Computed values

1. Al2SrO4 (C2, No. 5): r2SCAN enthalpy of formation -3.3 eV atom⁻¹ [measured: Al2SrO4 (SOL-A): formation enthalpy = -559.4 kcal/mol (298 K)]
2. Cd3ZnO4 (Pmn21): HSEsol enthalpy of formation -1.2 eV atom⁻¹
3. Sn8Be7CrSb16 (I-4, No. 82): HSEsol enthalpy of formation 0.0 eV atom⁻¹
4. SiPN3 (P2_1, No. 4): r2SCAN enthalpy of formation -0.8 eV atom⁻¹
5. ZrNi2Rh (Cmcm): r2SCAN enthalpy of formation -0.5 eV atom⁻¹
6. TaHSe (R-3m): rev-vdW-DF2 enthalpy of formation -0.5 eV atom⁻¹
7. Ti3Fe9O16 (P-1, No. 2): r2SCAN+U enthalpy of formation -2.1 eV atom⁻¹
8. cubic BaTiO3 (Pm-3m): r2SCAN+U+rVV10 enthalpy of formation -3.4 eV atom⁻¹ [measured: BaTiO3 (P4mm): formation enthalpy = -1660 kJ/mol, or -3.441 eV/atom (298 K, Barin's thermochemical tables)]
9. Y5Sb4S (I4/m): r2SCAN enthalpy of formation -1.6 eV atom⁻¹
10. BaGaSiH (P3m1): r2SCAN enthalpy of formation -0.5 eV atom⁻¹
11. Rb3AuPb4 (Pmmn): r2SCAN enthalpy of formation -0.4 eV atom⁻¹
12. Nb2Ta2Ti (I4/mmm, No. 139): r2SCAN enthalpy of formation 0.0 eV atom⁻¹
13. ZnCo4 (I4/m, No. 87): r2SCAN enthalpy of formation 0.0 eV atom⁻¹
14. Na24Er7GaBr48 (P-1): r2SCAN+rVV10 enthalpy of formation -1.9 eV atom⁻¹
15. Zn5CuZr (Pnma, No. 62): r2SCAN enthalpy of formation -0.2 eV atom⁻¹
16. LiAg7Cd4Si4Te8Se8 (P1): r2SCAN+rVV10 enthalpy of formation -0.3 eV atom⁻¹